DFT results

We ran r2SCAN on a chlorine atom occupying a sulfur lattice site ($\mathrm{Cl_{S}}$) (next to 3 Cu and 1 Ge) in copper germanium sulphide (Imm2) (substituted fraction x = 1/15) and found that its lattice constant a is 3.848 Å, its lattice constant b is 11.12 Å, its lattice constant c is 5.237 Å, its mean distance from the doped site to its 4 nearest neighbours is 2.555 Å and its change in volume per atom is 2.046 %.

When a neutral S vacancy (next to 2 Mo and 1 Re) in Mo3ReS6Se2 (Pmm2) (24-atom cell, from the pure elements) is calculated with rev-vdW-DF2, the formation energy is 2.06 eV.

When Mn3N2 (P4/mmm) is calculated with HSEsol, the largest spin moment on one atom is 3.816 μB. Experiment gives Mn3N2 (I4/mmm) an ordered moment of 3.4 μB (for Mn, 11 K, neutron powder diffraction).

We ran PBEsol on Zr$_4$GeC$_2$S (P-6m2) (remark: without LO-TO splitting) and found that its highest zone-center phonon is 575 cm-1.

When a (11-20)-oriented BiCuSr surface (P-6m2) (film thickness 9.1 Å) is calculated with PET-OMAD-S (machine-learned potential), the surface energy is 0.71 J/m2.

When a neutral F vacancy (site 1 of 3) in Mg2AgF5 (Cmcm) (48-atom cell) is calculated with r²SCAN+D4, the net spin moment of the cell is 1 μB and the largest spin moment on one atom is 0.178 μB.

When Zn$_6$TiSc$_2$ (P6/mmm) is calculated with PET-OMat-S (machine-learned potential), the shear modulus (Hill average) is 47.93 GPa, the Young's modulus (Hill average) is 120.4 GPa, the elastic constant C11 is 178.7 GPa, the elastic constant C12 is 46.85 GPa, the elastic constant C13 is 49.46 GPa and the elastic constant C33 is 109.8 GPa.

We ran rMS-RPBEl on NpOI (P4/nmm) and found that its magnetic moment is 1.33 μB/atom.

When a neutral Y-on-Pt antisite (12-fold site) in YPt3P (I4mm) (25-atom cell) is calculated with r²SCAN-L, the density of states within about 0.4 eV of the Fermi level is 0.432 states/eV per atom.

We ran PET-OMat-S (machine-learned potential) on Eu2ZnIn3 (Cm) and found that its shear modulus (Hill average) is 25.11 GPa, its Young's modulus (Hill average) is 62.41 GPa, its highest zone-centre vibration of the computed cell is 154.4 cm⁻¹, its energy of mixing from EuIn2 and EuZn2 in the Imma structure is -11.85 meV/atom, its Poisson's ratio (Hill average) is 0.242 and its longitudinal speed of sound in a polycrystal is 3.187 km/s.

When a neutral ruthenium vacancy ($\mathrm{V_{Ru}}$) (site 2 of 2) in Al$_4$NiCoRu$_2$ (P4/mmm) (32-atom supercell) is calculated with PBEsol (remark: doubtful: the average over energy may be far from the value at the Fermi level itself, and can even change the other way), the density of states within about 0.4 eV of the Fermi level is 0.339 states/eV per atom.

We ran PBEsol on the (110) surface of CeAl (Cmcm) (8.6 Å film) and found that its magnetic moment is 0.45 μB/atom.

We ran LDA on a (001)-oriented Rh$_2$CrTe$_4$ surface (C2/m) (film thickness 11.8 Å) and found that its magnetic moment is 0.36 μB/atom.

When a zirconium atom occupying a niobium lattice site ($\mathrm{Zr_{Nb}}$) (3-fold site) in hexagonal perovskite Nb$_4$Ba$_5$O$_{15}$ (substituted fraction x = 1/4) is calculated with MN15-L, the net spin moment of the cell is 1 μB and the largest spin moment on one atom is 0.336 μB.

When MnPd5 (C2/m) is calculated with PBEsol (remark: not the ground state), the volume is 14.4 Å³/atom.

When a (11-20)-oriented film of PtSrBaSi (~11 Å thick, indexed on the ordered crystal's axes, outermost Ba replaced by Ca) is calculated with PBEsol, the density of states within about 0.2 eV of the Fermi level is 0.837 states/eV per atom.